Computed values

Crystal	Symmetry	System	Method	Atomic volume [Å3/atom]	experiment
Fe4GaIr3	P-6m2, No. 187	-	r2SCAN	13.3	-
BiCuNi2O6	Pnma	-	r2SCAN+U+rVV10	10.9	-
O6Os2Sr	R32, No. 155	-	r2SCAN	12.6	-
Hf4S5	Pm, No. 6	-	r2SCAN+rVV10	18.4	-
Y2In3N5	Cmc21	-	r2SCAN	15.4	-
LaVMn2	R-3m	-	r2SCAN	20.2	-
B2Mg3N4	Ibam, No. 72	-	r2SCAN	14.5	-
Cl7Fe2Fr	R-3m, No. 166	-	r2SCAN+U	33.6	-
MoNO7Se	P-1, No. 2	-	r2SCAN+rVV10	13.1	-
PtSrZn4	P-6m2, No. 187	-	r2SCAN	18.3	-
AuGaO5Pd2	P-1, No. 2	-	r2SCAN	13.0	-
Ge7Rb7SiTe12Tl	P1, No. 1	-	r2SCAN+rVV10	35.9	-
BaPd3Si5	Pmmn, No. 59	-	r2SCAN	17.9	-
NPSe	R3m, No. 160	spin polarization neglected	r2SCAN+rVV10	19.9	-
GeMn3Ta2	P63/mmc, No. 194	-	r2SCAN	13.9	-
CoNi	P-6m2, No. 187	-	r2SCAN	10.6	-
Mo2P2Sb3	Pmm2, No. 25	-	r2SCAN+rVV10	21.3	-
Mg5MnO8V2	I212121, No. 24	-	r2SCAN+U	9.7	-
AsCd2FSe4	P21/m, No. 11	-	r2SCAN+rVV10	26.4	-
MnC4N6	Pnnm	-	r2SCAN	15.5	volume = 15.41 Å³/atom (diffraction)
GeReS3	P1, No. 1	-	vdW-DF-cx	20.3	-
Sr2SnC3	C2/m	-	r2SCAN	23.0	-
CdRu3W3	Cm, No. 8	-	r2SCAN	15.6	-
Mo2O5Sr2	Cmmm, No. 65	-	r2SCAN	13.9	-